Compound, Symmetry, System, lab value, Method, Remark, Result
ZnTi2Si, #47, -, -, optB88-vdW, -, density of states within about 0.2 eV of the Fermi level 0.797 states/eV per atom; mean Fermi velocity 2.902 10⁵ m/s
beta-indium monoselenide, -, "2D sheet, 2 layers", -, r²SCAN+D3(BJ), -, hole mass (harmonic mean over directions) 2.316 m_e
Al3NiRu2, #65, -, -, DFT (PBEsol), -, lattice constant a 4.101 Å; lattice constant b 12.34 Å; lattice constant c 3.019 Å; density 7.432 g/cm³; mean distance to the nearest neighbour 2.520 Å; shortest distance between two atoms 2.494 Å
BiLiSeTe, #31, -, -, DFT (PBEsol), -, transverse speed of sound in a polycrystal 1.504 km/s; elastic Debye temperature 166.9 K
AgInTe2, R3m, "(11-20) surface, 4.4 Å film", -, DFT (PBEsol), -, surface energy 0.30 J/m2
1T'-molybdenum ditelluride, -, -, MoTe2 (P63/mmc): volume 24.96 Å³/atom (diffraction), PBE+D3(BJ), -, volume 24.2 Å³/atom
aluminum nitride, -, "(10-10) facet, 8.1 Å film", "bulk AlN (wurtzite, P63mc): band gap 6.0 eV (300 K)", HSE06@PBE, -, computed band gap 3.79 eV
MnMo, #65, -, -, DFT (PBE), doubtful: it includes the strain energy of another functional's geometry, formation energy 0.14 eV/atom